Calculated properties

[MACE-MPA-0 (machine-learned potential)] Nb3RuMo4 in P4/mmm (remark: without LO-TO splitting): maximum zone-center phonon frequency (no LO-TO splitting) = 247 cm-1
[r2SCAN] LaCuSi in P63/mmc, -1.5% uniaxial strain along [11-20]: DOS within ~0.2 eV of EF = 0.456 states/eV per atom, energy relative to the unstrained structure = 2.162 meV per atom, stress along the uniaxial loading direction (positive for tension) = -1.967 GPa
[r2SCAN] AgCuZn4 in P4/mmm, #123 (remark: without LO-TO splitting): maximum zone-center phonon frequency (no LO-TO splitting) = 216 cm-1
[PBEsol] CsNa2SbSe2S2 in Fmm2, #42: static k value = 9
[PBEsol] HgZnSeS in Cc, +1.2% uniaxial strain along [010]: energy relative to the unstrained structure = 0.661 meV per atom, stress along the uniaxial loading direction (positive for tension) = 0.750 GPa
[r2SCAN] Ti2GaC in R-3m: phonon-limited basal-plane resistivity at 300 K = 11.77 μΩ-cm, c-axis resistivity due to electron-phonon scattering at 300 K = 41.96 μΩ-cm, EPC constant λ = 0.232, electron mean free path at 300 K = 10.69 nm
[BLYP] K2GaCl5 in I4mm, #107: CBM effective mass = 0.68 mₑ
[PBEsol] InC3O6H3 in R3m, #160 (remark: doubtful): hole effective mass (harmonic mean over directions) = 1.552 mₑ
[r2SCAN+rVV10] ZnV2O4 in Fd-3m, #227 (remark: not the ground state): enthalpy of formation = -2.4 eV per atom
[PBEsol] CsPbGaCl6 in P312, #149: shear modulus (VRH average) = 4.12 GPa, VRH Young's modulus = 11.27 GPa, elastic tensor component C11 = 26.16 GPa, elastic tensor component C12 = 19.34 GPa, elastic tensor component C13 = 9.87 GPa
[r2SCAN] CrCuTe4 in P2/m, -1.5% biaxial strain in the (100) plane: longest center-to-vertex distance in the Cu coordination polyhedron = 2.550 Å, lattice strain perpendicular to the (100) planes = 0.904 %
[PET-MAD-S 1.6 (machine-learned potential)] VNb2TaC4 in Pmmm, #47: volume = 11 Å3/atom
[LAK] C40 CrSi2 in P6222, at 10 GPa: computed direct band gap = 1.006 eV; vs experiment: CrSi2 (P6222) at ambient pressure: smallest direct gap = 0.67 eV (optical absorption)
[HSE06+D3] Hf2TiS6 in P-3m1, #164, +2% biaxial strain in (0001), no Poisson relaxation: computed band gap Eg = 1.4 eV
[PBE0] CuSi2P3 in Imm2, #44, at 3 GPa: computed band gap Eg = 1.0 eV
[CHGNet 0.3.0 (machine-learned potential)] Mg3ZnSe4 in Amm2, #38, +1% biaxial strain parallel to (010): volume = 27 Å3/atom
[AM05] Al2Rh in C2/m: DOS within ~0.2 eV of EF = 0.445 states/eV per atom
[PBEsol] Sn3Si11 in I-4m2, #119: ΘD (elastic) = 428.8 K
[PBEsol+D3] SOBr2 in P21/m (remark: doubtful: it relaxed to a cell whose proportions differ from the given one's by over 8%): lowest zone-center optical phonon frequency (negative if imaginary) = 35.13 cm-1
[MACE-MPA-0 (machine-learned potential)] Mn3ZnC in Pm-3m, +2.4% biaxial strain in the (110) plane, other dimensions held (remark: without LO-TO splitting): maximum zone-center phonon frequency (no LO-TO splitting) = 564 cm-1
[r2SCAN] Pt3Au2Cu in P-3m1: unit-cell parameter a = 2.787 Å, lattice parameter c = 13.77 Å, theoretical density = 18.69 g/cm³, average nearest-neighbor distance = 2.700 Å, distance from copper to the closest atom in its first coordination shell = 2.614 Å, longest center-to-vertex distance in the Cu coordination polyhedron = 2.787 Å
[TASK] chalcopyrite AgGaSe2, +2.4% [110] uniaxial strain: computed band gap Eg = 1.5 eV; vs experiment: unstrained AgGaSe2 (I-42d): band gap = 1.76 eV (single crystal, 295 K, optical absorption edge)
[HSE06] Ti3Pt4 in I4/mmm, +1.6% uniaxial strain along [100], other dimensions held: DOS within ~0.2 eV of EF = 0.487 states/eV per atom, energy relative to the unstrained structure = 3.130 meV per atom, stress along the uniaxial loading direction (positive for tension) = 3.897 GPa
[PET-MAD-S 1.6 (machine-learned potential)] Cd2SnGeP4 in I-4, #82: enthalpy of formation = -0.2 eV per atom
[PET-OMat-S (machine-learned potential)] CdAlPSe in R3m, #160, lattice parameters set to ZnAlPSe values: lowest zone-center optical phonon frequency (negative if imaginary) = 37.27 cm-1
[PET-OMat-S (machine-learned potential)] Sn5GeSi3C in Cm, #8, -4.5% biaxial strain parallel to (001): energy relative to the unstrained structure = 35.11 meV per atom, average in-plane normal stress (+ tensile, − compressive) = -5.046 GPa
[r2SCAN] NbHfTaC3 in Imm2, on the lattice of VHfTaC3: average nearest-neighbor distance = 2.203 Å, average Nb-site bond length (6 nearest neighbors) = 2.217 Å
[PBEsol] HgAl2SeTe3 in P1, #1 (remark: doubtful): direction-averaged optical dielectric constant = 9.257, n∞ (orientational average) = 3.043
[HISS] Ba2SrMnReO8 in R3m, #160: magnetization M = 0.3 μB/atom
[PET-MAD-S 1.6 (machine-learned potential)] InGaSb2 in Pmc21, #26: lowest zone-center optical phonon frequency (negative if imaginary) = 37.72 cm-1, direction-averaged lattice contribution to the thermal conductivity at 300 K = 11.35 W m-1 K-1, Tr(κL)/3 at 300 K with zero isotopic mass variance = 11.43 W m-1 K-1; vs experiment: Ga0.5In0.5Sb (alloy, F-43m): thermal conductivity = 0.053 W/(cm K) (polycrystal, 300 K)
[PBEsol] MgLaPdAg in R3m, #160: lowest zone-center optical phonon frequency (negative if imaginary) = 89.43 cm-1, phonon-limited basal-plane resistivity at 300 K = 15.76 μΩ-cm, c-axis resistivity due to electron-phonon scattering at 300 K = 40.75 μΩ-cm, EPC constant λ = 0.336, electron mean free path at 300 K = 8.109 nm
[PBEsol] Ta2V2WMo in P4mm, #99, lattice parameters set to Ta2V2WCr values: lowest zone-center optical phonon frequency (negative if imaginary) = 52.93 cm-1